DFT results

Crystal  Symmetry  System  Method  Volume [Å³/atom]  observed
Ru2As3P  Pm  -2.4% (001) biaxial strain  PET-OMAD-S (machine-learned potential)  15.5  -
Hg6STe5  P3m1  -  PET-MAD-S 1.6 (machine-learned potential)  34.0  -
Sc4Al3Ge  Pmm2  -  PBEsol  19.9  -
BaLaTi2N5  P4/mmm  +1.5% uniaxial strain along [001]  BEEF-vdW  14.7  -
FeHf2Si  Cmcm  -  MACE-MPA-0 (machine-learned potential)  16.2  -
Zn5TiZr4  P4/mmm  -  SevenNet-0 (machine-learned potential)  18.1  -
Cd3MgS4  R3m  -  HSE06  24.8  -
RbNa2Au3BiAs  R3m  -  r2SCAN  26.4  -
PtSnVS6  P3m1  -  r2SCAN+rVV10  19.9  -
Ni3Pt  P63/mmc  -  PET-OMat-S (machine-learned potential)  12.1  -
B2 FeRh  Pm-3m  -  PBEsol  13.2  volume = 13.41 Å³/atom (diffraction)
Ag5Se2Cl  C2/m  -  r2SCAN  21.5  -
Sn5S2Se2Te  R3m  -  MS0  27.1  -
Xe  P63/mmc  at a pressure of 4 GPa  PBEsol+D3(BJ)  38.4  -
AlGaTl3Sb5  Imm2  +0.8% (010) biaxial strain  PET-OMat-S (machine-learned potential)  35.6  -
PbSrH2O2ClBr  P3m1  uniaxial strain ε = +1.6% along [11-20]  CHGNet 0.3.0 (machine-learned potential)  20.1  -
SnPbK2GeS4  Cm  -  r2SCAN  27.0  -
W5Cr2  C2/m  -2.4% (010) biaxial strain  SevenNet-l3i5 (machine-learned potential)  14.8  -
C12H14N4O2  P21/c  at a pressure of 3 GPa  PET-OMat-S+D3(BJ) (machine-learned potential)  7.8  C12H14N4O2 (P21/c) at ambient pressure: volume = 9.33 Å³/atom (288 K, diffraction)
SnMo2Se6  Cm  -0.8% (001) biaxial strain  rev-vdW-DF2  22.2  -
In4GaP5  I-4  -  vdW-DF-C09  24.9  -
AuIr5  Cmmm  +2% (100) biaxial strain  PBEsol  14.9  -
Al2CuAgSe4  Amm2  -  PET-OMAD-S (machine-learned potential)  22.6  -
Nb5C4N  R-3m  at 5 GPa  HSE06  10.8  -
NiPdScCd  F-43m  -  r2SCAN  16.2  -
Ba2SiTeSe3  P21/m  -  PET-MAD-S 1.6 (machine-learned potential)  32.4  -
Hf2Ba3O7  I4/mmm  -  r2SCAN  15.7  -
Ni2Co3Y  P6/mmm  parallel spins  OFR2  13.1  -
Pd2PuSi2  I4/mmm  -  LDA  16.2  -
CuGeP2  I-42d  -  SevenNet-l3i5 (machine-learned potential)  19.2  -
delafossite CuYO2  R-3m  +2.4% (10-10) biaxial strain  HSE06  15.8  -
Sn4CuLiZrHf  Pmm2  -  optB86b-vdW  20.1  -